With phonons at Γ and the response to a field (r²SCAN), we obtain for Ba2HgTe3 (Pnma) (temperature: 900, bands: hse06, carriers: holes, doping: 19) a static permittivity, as AMSET was given it of 16.4 and a polar phonon's effective energy of 15 meV.
With optB86b-vdW, we obtain for rhombohedral GeSbTe3 (R3m) a density of 6.42 g/cm³, an energy above competing phases of 27 meV/atom and a states at Fermi level of 0.59 per eV per atom.
Calculations on monoclinic Cs2AgIn3Te6 (C2/c) with r²SCANh yield a formation energy of -0.80 eV per atom.
Calculations on a (11-20)-oriented surface of hexagonal lithium bromide (LiBr) (P63/mmc) with r2SCAN yield a surface energy of 0.25 J/m².
Calculations on CsZr2Ti3NbO13 (P21/m) with HSE06 yield a computed band gap of 4.74 eV.
With G₀W₀@r²SCAN, we obtain for tetragonal MgAl4 (I4/mmm) a lifetime of electrons at 2 eV by G0W0 of 11.4 fs, an inelastic mean free path of electrons at 2 eV by G0W0 of 14.9 nm, an inelastic mean free path of electrons at 5 eV by G0W0 of 3.7 nm, a lifetime of holes at 2 eV by G0W0 of 9.4 fs and an inelastic mean free path of holes at 2 eV by G0W0 of 11.9 nm.
With HSE06, we obtain for Ga3(SeO4)2F5 (C2/c) a volume of 13.0 Å³ per atom.
Calculations on hexagonal silicon nitride (Si3N4) (P63/m) (temperature: 300) with r2SCAN yield a lattice thermal conductivity in its best direction at 300 K by the Boltzmann equation in r2SCAN of 263.98 W/(m K), a mean lattice thermal conductivity with one isotope of each element at 300 K by the Boltzmann equation in r2SCAN of 129.02 W/(m K), a share of the heat-carrying phonons' scattering that is by four-phonon collisions at 300 K by the Boltzmann equation in r2SCAN of 1.8 %, a free path beyond which half of the heat is carried at 300 K by the Boltzmann equation in r2SCAN of 231.5 nm, a lattice thermal conductivity along a at 300 K by the Boltzmann equation in r2SCAN of 51.31 W/(m K) and a lattice thermal conductivity along b at 300 K by the Boltzmann equation in r2SCAN of 51.31 W/(m K). In the lab, Si3N4 (P63) shows a thermal conductivity of 69 W/(m K) (in the basal plane, 300 K, thermoreflectance microscopy).
Calculations on tetragonal RbTlS2 (I4/mcm) with r2SCAN yield a density of 5.16 g/cm³, an energy above competing phases of 19 meV/atom and a cohesive energy of 2.96 eV/atom.
Calculations on rhombohedral LiHoSe2 (R-3m) (carriers: electrons) with PBEsol, with HSE06's band energies yield an electrons' density-of-states mass on HSE06's bands of 1.05 mₑ.
Calculations on cubic LiHf3N4 (Pm-3m) with r²SCAN, for the best-conducting or the mean polarisation yield a photon energy at which transitions between bands give an ε2 of 1 for the best-conducting or the mean polarisation of 2.62 eV and an energy of the lowest plasmon for the best-conducting or the mean polarisation of 1.86 eV.
With HSE06, we obtain for rhombohedral Ba2DyBiO6 (R-3) (remark: 4f moments left out) a magnetic moment of 0.00 μB per atom.